Simulation summary

[r2SCAN+D3(BJ)] alpha-nitrogen (N) (remark: without LO-TO splitting): highest-frequency Γ mode without LO–TO splitting = 2417 cm^-1; vs experimental value: highest zone-centre phonon 2328 cm⁻¹ (Raman)
[MACE-MPA-0 (machine-learned potential)] copper(I) tetracyanoborate in P4̄3m, No. 215, under uniaxial strain of -4.5% in the [001] direction, other dimensions fixed (remark: without LO-TO splitting): highest-frequency Γ mode without LO–TO splitting = 2328 cm^-1
[HSE06] InAlPAs in Pmm2, No. 25, under uniaxial strain of +1.5% in the [001] direction, other dimensions fixed (remark: without LO-TO splitting): highest-frequency Γ mode without LO–TO splitting = 414 cm^-1
[HISS+SOC] MgSe2 in Pnnm (remark: without LO-TO splitting): highest-frequency Γ mode without LO–TO splitting = 302 cm^-1